First-principles data

With DFT-r2SCAN, we obtain for Ba$_{4}$Ge$_{3}$O$_{10}$ [C2] a calculated direct band gap of 4.26 eV. With DFT-HSE06, we obtain for indium monosulfide [I4/mmm] a calculated direct band gap of 1.66 eV and a calculated electronic band gap E$_{g}$ with SOC included of 0.62 eV. In the lab, InS (Pnnm) shows a band gap of 1.9 eV (single crystal, 300 K, optical measurements). In the lab, InS (β, orthorhombic) shows a smallest direct gap of 2.58 eV. With DFT-HSE06, we obtain for RbSn [I4$_{1}$/acd] a calculated direct band gap of 1.34 eV, a calculated electronic band gap E$_{g}$ with SOC included of 1.20 eV, a crystallographic density D$_{x}$ of 3.96 g/cm³ and a decomposition energy ΔE$_{d}$ (compound minus competing phases) of -124 meV atom⁻¹. With DFT-HSE06, we obtain for cesium hexafluoroniobate [R$\bar{3}$] a calculated direct band gap of 7.71 eV. Calculations on beta-yttrium pyrosilicate with DFT-HSE06 yield a calculated direct band gap of 6.62 eV, a calculated electronic band gap E$_{g}$ with SOC included of 6.62 eV, a crystallographic density D$_{x}$ of 4.01 g/cm³ and a decomposition energy ΔE$_{d}$ (compound minus competing phases) of -21 meV atom⁻¹. As measured, it has a density of 4.02 g/cm³ (β, theoretical (X-ray) density). With DFT-HSE06, we obtain for Zn8SbO9F3 [Imm2] a calculated direct band gap of 2.25 eV, a crystallographic density D$_{x}$ of 5.84 g/cm³ and a decomposition energy ΔE$_{d}$ (compound minus competing phases) of 48 meV atom⁻¹. Calculations on Sn$_{5}$O$_{6}$ [P$\bar{1}$] with DFT-HSE06 yield a calculated direct band gap of 2.31 eV. With DFT-HSE06, we obtain for Sr$_{2}$Ru$_{3}$O$_{8}$ [C2/m] a calculated direct band gap of 2.01 eV. Calculations on GeSi7 [R-3m] with DFT-HSE06 yield a calculated direct band gap of 1.08 eV and a calculated electronic band gap E$_{g}$ with SOC included of 1.06 eV. With DFT-HSE06, we obtain for potassium tetrasilicate [P$\bar{1}$] a calculated direct band gap of 5.81 eV. With DFT-HSE06, we obtain for distorted antiperovskite Ca$_{3}$AsN a calculated direct band gap of 1.68 eV. With DFT-HSE06, we obtain for delafossite CuAlO2 [R-3m] a calculated direct band gap of 3.99 eV, a crystallographic density D$_{x}$ of 5.11 g/cm³ and a decomposition energy ΔE$_{d}$ (compound minus competing phases) of -35 meV atom⁻¹. As measured, it has a density of 5.06 g/cm³ (delafossite). Calculations on ordered Mg$_{0.75}$Zn$_{0.25}$BeTe$_{2}$ [P1] with DFT-HSE06 yield a calculated direct band gap of 2.95 eV. With DFT-HSE06, we obtain for double perovskite NaSm$_{2}$IrO$_{6}$ (remark: 4f levels left out) a calculated direct band gap of 1.35 eV. With DFT-HSE06, we obtain for ordered AgGaSe$_{0.5}$S$_{1.5}$ [C2] a calculated direct band gap of 2.03 eV and a calculated electronic band gap E$_{g}$ with SOC included of 2.01 eV. Calculations on V$_{7}$S$_{8}$ [P3$_{1}$21] with DFT-HSE06 yield a calculated direct band gap of 1.00 eV. With DFT-HSE06, we obtain for KCuSe [P6$_{3}$/mmc] a calculated direct band gap of 1.30 eV, a calculated electronic band gap E$_{g}$ with SOC included of 1.26 eV, a crystallographic density D$_{x}$ of 4.08 g/cm³ and a decomposition energy ΔE$_{d}$ (compound minus competing phases) of -23 meV atom⁻¹. Calculations on Gd2Zr2O7 [Fd-3m] with DFT-HSE06 yield a calculated direct band gap of 4.71 eV and a calculated electronic band gap E$_{g}$ with SOC included of 4.59 eV. With DFT-HSE06, we obtain for TiSn$_{2}$O$_{4}$ [P4$_{2}$/mbc] a calculated direct band gap of 2.09 eV, a calculated electronic band gap E$_{g}$ with SOC included of 2.05 eV, a crystallographic density D$_{x}$ of 5.38 g/cm³ and a decomposition energy ΔE$_{d}$ (compound minus competing phases) of 34 meV atom⁻¹. Measurements on it find a band gap of 1.5 eV (powder, surface photovoltage spectroscopy). With DFT-HSE06, we obtain for CdAl4P4Se [R3m] a calculated direct band gap of 3.09 eV. Calculations on orthorhombic BiSbSe$_{3}$ with DFT-HSE06 yield a calculated direct band gap of 1.22 eV and a calculated electronic band gap E$_{g}$ with SOC included of 0.83 eV. Calculations on YMoS$_{3}$ [R$\bar{3}$] with DFT-HSE06 yield a calculated direct band gap of 2.11 eV and a calculated electronic band gap E$_{g}$ with SOC included of 2.10 eV. Calculations on AgCuZnSiS$_{4}$ [P2$_{1}$/c] with DFT-HSE06 yield a calculated direct band gap of 2.91 eV, a calculated electronic band gap E$_{g}$ with SOC included of 2.90 eV, a crystallographic density D$_{x}$ of 4.09 g/cm³ and a decomposition energy ΔE$_{d}$ (compound minus competing phases) of 28 meV atom⁻¹. With DFT-HSE06, we obtain for Hf$_{2}$N$_{2}$Te [Immm] a calculated direct band gap of 1.51 eV and a calculated electronic band gap E$_{g}$ with SOC included of 1.14 eV. With DFT-HSE06, we obtain for KCuS [Pnma] a calculated direct band gap of 3.00 eV. Calculations on NaCaZrNbO6 [P21] with DFT-HSE06 yield a calculated direct band gap of 4.82 eV. With DFT-HSE06, we obtain for Hg$_{5}$In$_{2}$S$_{8}$ [I$\bar{4}$m2] a calculated direct band gap of 1.37 eV and a calculated electronic band gap E$_{g}$ with SOC included of 1.34 eV. Calculations on tolovkite (IrSbS) [P2$_{1}$3] with DFT-HSE06 yield a calculated direct band gap of 2.32 eV and a calculated electronic band gap E$_{g}$ with SOC included of 2.07 eV. With DFT-HSE06, we obtain for ordered Mg$_{0.5}$Zn$_{0.5}$As [Pca2$_{1}$] a calculated direct band gap of 1.04 eV and a calculated electronic band gap E$_{g}$ with SOC included of 1.03 eV. Calculations on Cs$_{2}$SeS$_{4}$ [C2] with HSE06+D3 yield a calculated direct band gap of 2.36 eV, a calculated electronic band gap E$_{g}$ with SOC included of 2.32 eV, a crystallographic density D$_{x}$ of 3.32 g/cm³ and a decomposition energy ΔE$_{d}$ (compound minus competing phases) of 78 meV atom⁻¹. With r2SCAN+U, we obtain for TiVO$_{4}$ [I4$_{1}$md] a calculated direct band gap of 0.76 eV. Calculations on NaNiSi2O6 [C2/c] with DFT-HSE06 yield a calculated direct band gap of 1.42 eV.